Computed values

Ag$_{2}$Ni$_{3}$Mn$_{3}$FePt(AsO$_{4}$)$_{2}$(PO$_{4}$)$_{4}$ [#1] | r2SCAN+U | formation energy -1.83 eV/atom
K2GeSb2 [Ibam] | HSE06 hybrid DFT | calculated band gap 0.87 eV
TaBP$_{2}$O$_{9}$ [#120] | r2SCAN meta-GGA | density 4.16 g/cm³ | energy above competing phases 52 meV/atom | cohesive energy 6.18 eV/atom
BaCaSi$_{4}$ [#119], spin-orbit: if heavy | r2SCAN with the coupling to phonons | Sommerfeld coefficient γ in r2SCAN, with any correction for spin-orbit coupling 5.98 mJ/(mol K²)
Li$_{2}$GeSe$_{3}$ [#9] | r2SCAN+rVV10 | formation energy -0.89 eV/atom
FeVO4 [C2/m] | r2SCAN+U | calculated band gap 2.02 eV [measured: FeVO4 (phase I, P-1): band gap = 2.1 eV]
BiThNSe$_{2}$ [#129], temperature: 600, bands: hse06, carriers: electrons, doping: 19 | perturbation theory (r2SCAN) | electronic permittivity, as AMSET was given it 16.7
(210)-oriented LiMg$_{6}$AlO$_{8}$ surface [#225] | r2SCAN+rVV10 | surface energy 1.97 J/m2
Ta$_{4}$W$_{3}$ [#191] | r2SCAN meta-GGA | formation energy -0.01 eV/atom
CuCdBe2AlTe5 [P1] | HSE06 hybrid DFT | calculated least direct gap 2.72 eV
Cs5SnP3 [P21/c] | r2SCAN+rVV10 | bulk modulus 20 GPa
Cd1 F5 In1 O1 Zn1 [Cmm2] | r2SCAN+rVV10 | density 5.61 g/cm³ | energy above competing phases 77 meV/atom | cohesive energy 3.86 eV/atom
LuS$_{2}$ [#129] | r2SCAN meta-GGA | contrast of the reflectance between polarisations at 633 nm 56 points
Cu$_{3}$GaS$_{4}$ [#121] | r2SCAN meta-GGA | bulk modulus 88 GPa
In$_{2}$Ga$_{2}$AsP$_{3}$ [#5] | HSE06 hybrid DFT | volume 23.5 Å³/atom
NaLiCa4Sb2O2 [P4/mmm] | HSE06 hybrid DFT | complexity factor of the holes in HSE06 1.7 | hole mass in HSE06, in the lightest direction 0.09 mₑ | hole mass in HSE06, in the heaviest direction 0.60 mₑ | least vertical distance from the holes' band to the next, near its edge, in HSE06 0.24 eV | assured complexity factor of the holes in HSE06 1.7 | assured density-of-states mass of the holes in HSE06 0.29 mₑ
Y$_{2}$Te$_{7}$ [#63] | r2SCAN meta-GGA | width of the hyperbolic range of photon energy 2.03 eV | chroma C* 23 | lightness L* 78 | redness a* 6 | yellowness b* 22 | least plasma energy over polarisations 0.17 eV
CrTaO$_{4}$ [#10] | r2SCAN+U | shear modulus 78 GPa | Young's modulus 206 GPa [measured: CrTaO4 (alloy, P42/mnm): shear modulus = 107 GPa, Young's modulus = 268 GPa]
CuCr$_{2}$P$_{2}$N$_{5}$ [#36] | r2SCAN+rVV10 | largest atomic moment 2.61 μB | magnetisation 0.00 T | lead of parallel spins over the best other order -130 meV per magnetic atom
Hf$_{2}$RhPt [#63] | r2SCAN, with independent particles | film's extinction coefficient k at 193 nm 2.49 | film's refractive index n at 193 nm 1.77 | thickness for an optical density of 3 at 193 nm 43 nm
La2TiNbO3N3 [Pm] | r2SCAN meta-GGA | bulk modulus 165 GPa
Sr$_{2}$OI$_{2}$ [#72] | r2SCAN meta-GGA | calculated band gap 3.81 eV
WMoTeSe$_{3}$ [#31], temperature: 600, bands: hse06, carriers: electrons, doping: 19 | phonons at Γ and the response to a field (r2SCAN+rVV10) | static permittivity, as AMSET was given it 13.4 | polar phonon's effective energy 29 meV
GaSi$_{2}$PO$_{2}$N$_{4}$ [#1], temperature: 300, mass of: Si, mass: 50.4 | Boltzmann equation in r2SCAN, with Si's mass set to 50.4 | share of the lattice thermal conductivity that is tunnelling between modes at 300 K by the Boltzmann equation in r2SCAN, with one element's mass changed 0.26 % | share of the heat-carrying phonons' scattering that is by four-phonon collisions at 300 K by the Boltzmann equation in r2SCAN, with one element's mass changed 5.4 % | free path beyond which half of the heat is carried at 300 K by the Boltzmann equation in r2SCAN, with one element's mass changed 291.3 nm | lattice thermal conductivity along a at 300 K by the Boltzmann equation in r2SCAN, with one element's mass changed 39.36 W/(m K) | lattice thermal conductivity along b at 300 K by the Boltzmann equation in r2SCAN, with one element's mass changed 36.55 W/(m K) | lattice thermal conductivity along c at 300 K by the Boltzmann equation in r2SCAN, with one element's mass changed 45.48 W/(m K)